DFT results

Ba2Te2SeS in P1, triclinic by r2SCAN meta-GGA => density 4.816 g/cm³, lattice constant a 5.168 Å, lattice constant b 5.597 Å, lattice constant c 8.854 Å
SrIrNiB2 in I-4m2, tetragonal by r2SCAN meta-GGA => density 8.017 g/cm³, mean distance to the nearest neighbour 2.289 Å, lattice constant a 3.686 Å, lattice constant c 10.98 Å, mean distance from the Ni site to its 4 nearest neighbours 2.069 Å
Ta3Co4Rh in Cmmm, orthorhombic by r2SCAN meta-GGA => density 13.71 g/cm³, mean distance to the nearest neighbour 2.535 Å, lattice constant a 6.587 Å, lattice constant b 8.050 Å, lattice constant c 4.026 Å, mean distance from Rh to its 12 nearest neighbours 2.674 Å
In4Al3GaO12 in P-1, triclinic by HSE06 hybrid DFT => density 6.707 g/cm³, mean distance to the nearest neighbour 1.956 Å, lattice constant a 5.064 Å, lattice constant b 5.256 Å, lattice constant c 7.459 Å, mean distance from the In site to its 8 nearest neighbours 2.338 Å
bismuth stannate in C2/m, monoclinic by HSE06 hybrid DFT => density 6.702 g/cm³, mean distance to the nearest neighbour 2.018 Å, lattice constant a 6.779 Å, lattice constant b 10.03 Å, lattice constant c 5.719 Å, β of the conventional cell 102.1 °
Ga3AlAsN3 in Pm, monoclinic by r2SCAN meta-GGA => density 5.347 g/cm³, mean distance to the nearest neighbour 2.008 Å, lattice constant a 5.859 Å, lattice constant b 3.349 Å, lattice constant c 5.899 Å, β of the conventional cell 108.7 °
NiPtGeO6 in Cm, monoclinic by r2SCAN+rVV10 => density 7.247 g/cm³, mean distance to the nearest neighbour 1.902 Å, lattice constant a 11.99 Å, lattice constant b 2.916 Å, lattice constant c 5.595 Å, β of the conventional cell 98.35 °
ZrTi5Zn2In4 in I4mm by r2SCAN meta-GGA => density 6.994 g/cm³, mean distance to the nearest neighbour 2.871 Å, lattice constant a 4.205 Å, lattice constant c 24.72 Å, mean distance from Zr to its 12 nearest neighbours 2.970 Å, mean distance from Ti to its 12 nearest neighbours 2.953 Å
HfIn2Tl in I-4m2, tetragonal by r2SCAN meta-GGA => density 11.23 g/cm³, mean distance to the nearest neighbour 3.022 Å, lattice constant a 4.273 Å, lattice constant c 9.918 Å, mean distance from the Tl site to its 12 nearest neighbours 3.189 Å
AgRhPbS4 in Imma, orthorhombic by r2SCAN meta-GGA => density 6.096 g/cm³, mean distance to the nearest neighbour 2.453 Å, lattice constant a 7.329 Å, lattice constant b 7.617 Å, lattice constant c 10.66 Å, mean distance from the Pb site to its 6 nearest neighbours 2.673 Å
CsRbK2MgAs2 in R3m by r2SCAN meta-GGA => density 2.599 g/cm³, mean distance to the nearest neighbour 3.095 Å, lattice constant a 5.952 Å, lattice constant c 29.41 Å, mean distance from the Mg site to its 2 nearest neighbours 2.457 Å
AgNi2Sn in P4/mmm, tetragonal by r2SCAN meta-GGA => density 9.918 g/cm³, mean distance to the nearest neighbour 2.668 Å, lattice constant a 4.121 Å, lattice constant c 3.391 Å, mean distance from the Ag site to its 12 nearest neighbours 2.750 Å
Ge6SeS5 in Cm by r2SCAN+rVV10 => density 4.310 g/cm³, mean distance to the nearest neighbour 2.428 Å, lattice constant a 6.290 Å, lattice constant b 10.90 Å, lattice constant c 7.874 Å, β of the conventional cell 105.5 °
LaRhIn5 in P4/mmm, tetragonal by r2SCAN meta-GGA => density 8.008 g/cm³, mean distance to the nearest neighbour 2.931 Å, lattice constant a 4.707 Å, lattice constant c 7.637 Å, mean distance from the Rh site to its 8 nearest neighbours 2.772 Å [measured: a = 4.673, c = 7.59 Å (single crystal, single-crystal X-ray diffraction)]
1T-zirconium disulfide by r2SCAN+D3(BJ) => density 3.788 g/cm³, mean distance to the nearest neighbour 2.562 Å, lattice constant a 3.670 Å, lattice constant c 5.839 Å, mean distance from Zr to its 6 nearest neighbours 2.562 Å [measured: density 3.82 g/cm³ (hexagonal, 298 K), a = 3.67, c = 5.84 Å (CdI2 type)]
Sc2BiSbSe4Te2 in Cm, monoclinic by r2SCAN+D3(BJ) => density 5.927 g/cm³, mean distance to the nearest neighbour 2.794 Å, lattice constant a 20.99 Å, lattice constant b 4.026 Å, lattice constant c 6.972 Å, β of the conventional cell 109.4 °
Ga3AlN4 in R3m, rhombohedral by r2SCAN meta-GGA => density 5.446 g/cm³, mean distance to the nearest neighbour 1.923 Å, lattice constant a 3.158 Å, lattice constant c 30.95 Å, mean distance from the N site to its 4 nearest neighbours 1.934 Å
In2Sb2SeSTe4 in P2/m, monoclinic by r2SCAN+D3(BJ) => density 6.169 g/cm³, mean distance to the nearest neighbour 2.898 Å, lattice constant a 7.184 Å, lattice constant b 4.138 Å, lattice constant c 10.19 Å, β of the conventional cell 103.5 °
In3Ga2As5 in I-4m2 by r2SCAN meta-GGA => density 5.458 g/cm³, mean distance to the nearest neighbour 2.544 Å, lattice constant a 4.189 Å, lattice constant c 29.77 Å, mean distance from the As site to its 4 nearest neighbours 2.571 Å
SrPbSO6 in P312 by r2SCAN meta-GGA => density 5.803 g/cm³, mean distance to the nearest neighbour 1.835 Å, lattice constant a 5.180 Å, lattice constant c 5.207 Å, mean distance from the Sr site to its 6 nearest neighbours 2.532 Å
Na3TaSSe3 in R3m, rhombohedral by r2SCAN meta-GGA => density 2.445 g/cm³, mean distance to the nearest neighbour 2.527 Å, lattice constant a 9.856 Å, lattice constant c 12.57 Å, mean distance from Na to its 4 nearest neighbours 2.906 Å
MnSnTaS6 in P3m1 by r2SCAN+rVV10 => density 4.968 g/cm³, mean distance to the nearest neighbour 2.460 Å, lattice constant a 3.476 Å, lattice constant c 17.47 Å, mean distance from the Mn site to its 6 nearest neighbours 2.370 Å
In3Ge in I4/mmm, tetragonal by r2SCAN meta-GGA => density 7.145 g/cm³, mean distance to the nearest neighbour 3.243 Å, lattice constant a 4.586 Å, lattice constant c 9.219 Å, mean distance from the Ge site to its 12 nearest neighbours 3.248 Å
V2Pd5Pt in I4/mmm, tetragonal by r2SCAN meta-GGA => density 11.79 g/cm³, mean distance to the nearest neighbour 2.736 Å, lattice constant a 5.471 Å, lattice constant c 7.805 Å, mean distance from Pt to its 12 nearest neighbours 2.744 Å, mean distance from Pd to its 12 nearest neighbours 2.744 Å
InAl3As4 in P3m1, trigonal by DFT (PBEsol) => density 4.257 g/cm³, mean distance to the nearest neighbour 2.480 Å, lattice constant a 4.077 Å, lattice constant c 13.43 Å, mean distance from the As site to its 4 nearest neighbours 2.505 Å
Y2Ru3Ni in R-3m, rhombohedral by r2SCAN meta-GGA => density 8.791 g/cm³, mean distance to the nearest neighbour 2.761 Å, lattice constant a 5.212 Å, lattice constant c 13.00 Å, mean distance from the Y site to its 16 nearest neighbours 3.109 Å
Zr3S2Se2Te2 in P3m1, trigonal by r2SCAN+rVV10 => density 5.239 g/cm³, mean distance to the nearest neighbour 2.682 Å, lattice constant a 3.809 Å, lattice constant c 18.94 Å, mean distance from the Zr site to its first shell of neighbours 2.684 Å
AgInSn in P63mc, hexagonal by r2SCAN meta-GGA => density 7.742 g/cm³, mean distance to the nearest neighbour 2.877 Å, lattice constant a 4.563 Å, lattice constant c 8.121 Å, mean distance from the Ag site to its 7 nearest neighbours 2.887 Å
NaH2N in P-421m, tetragonal by r2SCAN+D3(BJ) => density 1.746 g/cm³, mean distance to the nearest neighbour 1.377 Å, lattice constant a 4.322 Å, lattice constant c 3.973 Å, mean distance from the Na site to its 8 nearest neighbours 2.444 Å [measured: NaH2N (Fddd): density 1.39 g/cm³ (298 K)]
nickel monophosphide in Cmcm, orthorhombic by r2SCAN meta-GGA => density 6.135 g/cm³, mean distance to the nearest neighbour 2.269 Å, lattice constant a 3.251 Å, lattice constant b 9.582 Å, lattice constant c 3.117 Å, mean distance from the Ni site to its 7 nearest neighbours 2.374 Å
CuAg in P-6m2, hexagonal by r2SCAN meta-GGA => density 9.735 g/cm³, mean distance to the nearest neighbour 2.714 Å, lattice constant a 2.777 Å, lattice constant c 4.379 Å, mean distance from the Cu site to its 12 nearest neighbours 2.745 Å [measured: CuAg (amorphous): density 9.75 g/cm³ (metallic glass)]
Ta2Ni4AlGe5 in I4/mmm by r2SCAN meta-GGA => density 9.977 g/cm³, mean distance to the nearest neighbour 2.563 Å, lattice constant a 4.123 Å, lattice constant c 19.33 Å, mean distance from Al to its 4 nearest neighbours 2.499 Å, mean distance from Ge to its 4 nearest neighbours 2.523 Å